DFT results

* C1 Cr1 Mo1 N1 [R3m, rhombohedral]: PBE volume 9.7 Å³ per atom
* Cu7 Ni1 [C2/m, monoclinic]: PBEsol computed band gap 0.00 eV
* Bi2 La1 Li1 [P4/nmm, tetragonal]: r2SCAN volume 28.7 Å³ per atom
* In3 S1 Se2, isolated sheet: PBEsol (remark: doubtful) hole mass (harmonic mean over directions) 7.656 m_e
* InBPAs [R3m]: PET-OMat-S+D3(BJ) (machine-learned potential) shear modulus (Hill average) 43.58 GPa, Young's modulus (Hill average) 110.0 GPa, elastic constant C11 119.9 GPa, elastic constant C12 36.60 GPa, elastic constant C13 50.83 GPa, elastic constant C33 201.9 GPa
* O6 Ru1 Sr2 Ti1 [P4/mmm, tetragonal]: PBE density 5.702 g/cm³, mean distance to the nearest neighbour 2.120 Å, lattice constant a 5.611 Å, lattice constant c 3.886 Å, mean distance from the Ti site to its 6 nearest neighbours 1.959 Å
* O6 Pb1 Ru2 Sr1 [Fm-3m, cubic], in the BaSrRu2O6 lattice: LAK (remark: doubtful: the cells may be in different spin or electronic states, so their differences needn't come from the stated change) density of states within about 0.2 eV of the Fermi level 0.274 states/eV per atom, spin polarisation near the Fermi level -56.15 %, largest spin moment on one atom 1.791 μB
* Mo1 Te2, isolated sheet: PBE mean electron effective mass 0.56 electron masses
* Hf1 O6 Si2 [C222, orthorhombic]: PBE mean electron effective mass 2.20 electron masses
* η-Cu2In, P = 10 GPa: PW91 density of states within about 0.2 eV of the Fermi level 0.162 states/eV per atom
* Cd1 Ge1 La2 [Amm2, orthorhombic], in the La2CdSi lattice: RPBE density of states within about 0.2 eV of the Fermi level 1.131 states/eV per atom, mean Fermi velocity 1.979 10⁵ m/s
* Al2 Ni1 [P-3m1, trigonal]: PBEsol (remark: doubtful) mean Fermi velocity 5.789 10⁵ m/s
* Pt [Fm-3m, cubic]: rSCAN volume 15.4 Å³ per atom [observed: volume = 15.08 Å³/atom (diffraction)]
* ordered W0.25Mo0.75Te2 [Imm2, orthorhombic], P = 4.5 GPa: optB88-vdW computed smallest direct gap 0.890 eV
* BaPbTi2O6 [P4/mmm]: LAK volume 12.8 Å³ per atom
* Mo1 O8 Ta3 [Cm, monoclinic], P = 6 GPa: LDA computed band gap 0.00 eV
* Lu1 O4 Ta1 [P-4m2, tetragonal]: r2SCAN hole mass (harmonic mean over directions) 1.488 m_e
* Cl2 Fe1 [C2/m, monoclinic]: rev-vdW-DF2 (remark: not the ground state) volume 20.7 Å³ per atom [observed: Cl2 Fe1 (R-3m): volume = 21.91 Å³/atom (diffraction)]
* Al1 In2 O6 Y1 [R3, rhombohedral], [0001] axis strained uniaxially by +1.6%: PBE mean electron effective mass 0.29 electron masses
* Cr1 K1 Se2 [R-3m, rhombohedral]: PW91 largest spin moment on one atom 3.108 μB
* SnMoSe2Te2 [P3m1]: PBE+D3(BJ) density of states within about 0.2 eV of the Fermi level 0.320 states/eV per atom
* Co3 Ni3 S4 Sn4 [Cm, monoclinic]: r2SCAN density of states within about 0.4 eV of the Fermi level 0.575 states/eV per atom
* Cl1 In1 P1 Ta1, isolated sheet, in-plane strain: -1.5%, biaxial: MACE-MPA-0 (machine-learned potential) (remark: without LO-TO splitting) highest zone-center phonon frequency 290 cm⁻¹
* ZrAu2 [I4/mmm]: PET-OMat-S (machine-learned potential) (remark: without LO-TO splitting) highest zone-center phonon frequency 171 cm⁻¹